{"compound": "AlNiPt2", "space_group": "P4/mmm", "method": "HSE12", "volume [Å³ per atom]": 13.3}
{"compound": "SrBa2O3", "space_group": "Cmcm", "system": "at 1.5 GPa", "method": "r2SCAN", "volume [Å³ per atom]": 19.0}
{"compound": "SnGaAl5", "space_group": "P4/mmm", "method": "LDA", "volume [Å³ per atom]": 18.4}
{"compound": "AuCuPd2V6", "space_group": "Amm2", "system": "-3% axial strain in the [001] direction", "method": "SevenNet-0 (machine-learned potential)", "volume [Å³ per atom]": 13.8}
{"compound": "stannite-type ZnCu2SiTe4", "method": "PBEsol", "volume [Å³ per atom]": 26.0}
{"compound": "Cd2HgZnSTe3", "space_group": "Amm2", "method": "PBEsol", "volume [Å³ per atom]": 30.1}
{"compound": "ordered SnSe1.25S0.75", "space_group": "Cm", "method": "mBEEF", "volume [Å³ per atom]": 26.2}
{"compound": "InCaGe", "space_group": "C2/m", "method": "r2SCAN", "volume [Å³ per atom]": 24.5}
{"compound": "Cu2SiSe3", "space_group": "Cmc21", "method": "HSE06", "volume [Å³ per atom]": 21.1}
{"compound": "rock-salt lead selenide", "method": "SCAN", "volume [Å³ per atom]": 29.1, "experimental value": "volume = 28.71 Å³/atom (diffraction)"}
{"compound": "Gd2Co2Si5Ge", "space_group": "Amm2", "method": "PET-OMat-S (machine-learned potential)", "volume [Å³ per atom]": 16.2}
{"compound": "n = 3 Ruddlesden–Popper Ti3Sr4O10", "system": "-0.5% biaxial strain parallel to (001)", "method": "PBEsol", "volume [Å³ per atom]": 12.4}
{"compound": "rutile tin dioxide", "system": "-1% biaxial strain parallel to (110)", "method": "rigid-ion Morse (force field)", "volume [Å³ per atom]": 11.8, "experimental value": "unstrained SnO2 (P42/mnm): volume = 11.92 Å³/atom (diffraction)"}
{"compound": "LaTeO", "space_group": "I4/mmm", "method": "PBEsol", "volume [Å³ per atom]": 24.6}
{"compound": "Pt2Ir3Gd", "space_group": "Cmmm", "method": "MACE-MPA-0 (machine-learned potential)", "volume [Å³ per atom]": 17.9}
{"compound": "SnNbHf", "space_group": "Fmm2", "method": "MACE-MPA-0 (machine-learned potential)", "volume [Å³ per atom]": 20.4}